PBEsol predicts that Ba3Mn2S8 [R-3m] (remark: not the ground state) has a density of 4.128 g/cm³, a mean distance to the nearest neighbour of 2.316 Å, a lattice constant a of 6.456 Å, a lattice constant c of 26.02 Å and a mean distance from the S site to its first shell of neighbours of 2.079 Å. PBE gives NdNiO3 [Pm-3m] a density of 7.636 g/cm³, a mean distance to the nearest neighbour of 2.054 Å, a lattice constant a of 3.793 Å and a mean distance from the Ni site to its 6 nearest neighbours of 1.897 Å. PBEsol predicts that ScTaGa2 [Pmn21] has a density of 8.705 g/cm³, a mean distance to the nearest neighbour of 2.580 Å, a lattice constant a of 3.698 Å, a lattice constant b of 7.267 Å, a lattice constant c of 5.187 Å and a mean distance from the Ga site to its 9 nearest neighbours of 2.716 Å. PBEsol gives TiNb [Pm-3m] a density of 6.984 g/cm³ and a mean distance to the nearest neighbour of 2.791 Å. PBE gives Mg₂SSe [Pmn2₁] a density of 2.663 g/cm³, a mean distance to the nearest neighbour of 2.496 Å, a lattice constant a of 4.129 Å, a lattice constant b of 8.278 Å, a lattice constant c of 5.826 Å and a mean distance from the Mg site to its 4 nearest neighbours of 2.530 Å. Measurements on Nb2CAl (P63/mmc) find a density of 6.34 g/cm³ (polycrystal) and a = 3.107, c = 13.888 Å (X-ray diffraction). r2SCAN gives Nb₂CAl MAX phase [P6₃/mmc] a density of 6.427 g/cm³, a mean distance to the nearest neighbour of 2.354 Å, a lattice constant a of 3.102 Å, a lattice constant c of 13.94 Å and a mean distance from the Al site to its 12 nearest neighbours of 2.983 Å. PBEsol predicts that V₂HfN₃ [P3̄m1] (remark: doubtful) has a density of 9.457 g/cm³. PBEsol gives Sc4AgPb [P-6m2] a density of 6.267 g/cm³, a mean distance to the nearest neighbour of 2.916 Å, a lattice constant a of 4.947 Å, a lattice constant c of 6.188 Å and a mean distance from the Ag site to its 11 nearest neighbours of 3.105 Å. r2SCAN predicts that SnSi₂O₆ [C2] has a density of 3.558 g/cm³, a mean distance to the nearest neighbour of 1.653 Å, a lattice constant a of 9.219 Å, a lattice constant b of 4.839 Å, a lattice constant c of 5.668 Å and a β of the conventional cell of 90.58 °. In the lab, ZrCu (amorphous) shows a density of 7.404 g/cm³. PBEsol gives B33 ZrCu a density of 7.599 g/cm³, a mean distance to the nearest neighbour of 2.615 Å, a lattice constant a of 3.191 Å, a lattice constant b of 10.39 Å, a lattice constant c of 4.080 Å and a shortest distance from Cu to another atom of 2.506 Å. PBE gives AlRuLa₂O₆ [P4/mmm] a density of 7.026 g/cm³, a mean distance to the nearest neighbour of 2.083 Å, a lattice constant a of 3.901 Å, a lattice constant c of 7.796 Å and a mean distance from the Ru site to its 6 nearest neighbours of 1.977 Å. PBEsol predicts that MoTiSi [P6̄2m] has a density of 6.455 g/cm³, a mean distance to the nearest neighbour of 2.542 Å, a lattice constant a of 6.870 Å, a lattice constant c of 3.246 Å and a mean distance from the Mo site to its 12 nearest neighbours of 2.796 Å. r2SCAN gives Co₂CaS₄ [Fd3̄m] a density of 3.682 g/cm³, a mean distance to the nearest neighbour of 2.356 Å, a lattice constant a of 10.11 Å and a mean distance from the S site to its 4 nearest neighbours of 2.386 Å. r2SCAN predicts that CdSiN₂ [R3m] has a density of 5.730 g/cm³, a mean distance to the nearest neighbour of 1.830 Å, a lattice constant a of 3.134 Å, a lattice constant c of 17.22 Å and a mean distance from the Cd site to its 4 nearest neighbours of 2.195 Å. PBE gives WHfCN [P4/mmm] a density of 14.45 g/cm³, a mean distance to the nearest neighbour of 2.215 Å, a lattice constant a of 3.133 Å, a lattice constant c of 4.549 Å and a mean distance from the W site to its 6 nearest neighbours of 2.235 Å. r2SCAN predicts that Sc₅GaN₆ [Amm2] has a density of 4.001 g/cm³, a mean distance to the nearest neighbour of 2.093 Å, a lattice constant a of 4.498 Å, a lattice constant b of 3.643 Å, a lattice constant c of 19.18 Å and a mean distance from the Sc site to its 5 nearest neighbours of 2.178 Å. PBEsol predicts that HfSi₅N₈ [R3̄m] has a density of 5.580 g/cm³, a mean distance to the nearest neighbour of 1.842 Å, a lattice constant a of 5.635 Å, a lattice constant c of 13.99 Å and a mean distance from the Hf site to its 6 nearest neighbours of 2.075 Å. PBEsol predicts that Sn₂CuPd₅ [Pmm2] has a density of 11.24 g/cm³, a mean distance to the nearest neighbour of 2.727 Å, a lattice constant a of 4.562 Å, a lattice constant b of 5.703 Å, a lattice constant c of 4.729 Å and a mean distance from the Pd site to its 12 nearest neighbours of 2.797 Å. PBEsol predicts that Ca3ZrCAs2 [P-6m2] has a density of 3.735 g/cm³, a mean distance to the nearest neighbour of 2.610 Å, a lattice constant a of 4.135 Å, a lattice constant c of 11.21 Å and a mean distance from the Zr site to its 3 nearest neighbours of 2.387 Å. PBEsol predicts that NiMo2 [I4/mmm] has a density of 9.988 g/cm³, a mean distance to the nearest neighbour of 2.631 Å, a lattice constant a of 3.178 Å, a lattice constant c of 8.252 Å and a mean distance from the Ni site to its 8 nearest neighbours of 2.638 Å. PBE predicts that Ti₂Ni [Fm3̄m] has a density of 5.135 g/cm³, a mean distance to the nearest neighbour of 2.531 Å, a lattice constant a of 5.846 Å and a mean distance from the Ti site to its 4 nearest neighbours of 2.531 Å. PBEsol gives VTa₃S₁₀ [Pm] a density of 4.110 g/cm³, a mean distance to the nearest neighbour of 2.216 Å, a lattice constant a of 5.750 Å, a lattice constant b of 4.486 Å, a lattice constant c of 14.32 Å and a β of the conventional cell of 90.11 °. rVV10 predicts that InB₃N₄ [Imm2] has a density of 3.739 g/cm³, a mean distance to the nearest neighbour of 1.526 Å, a lattice constant a of 2.694 Å, a lattice constant b of 12.89 Å, a lattice constant c of 5.199 Å and a mean distance from the In site to its 3 nearest neighbours of 1.910 Å. PBE+D3(BJ) gives PtTaS₄ [P2/m] a density of 7.310 g/cm³, a mean distance to the nearest neighbour of 2.428 Å, a lattice constant a of 5.480 Å, a lattice constant b of 3.498 Å, a lattice constant c of 5.976 Å and a β of the conventional cell of 90.47 °.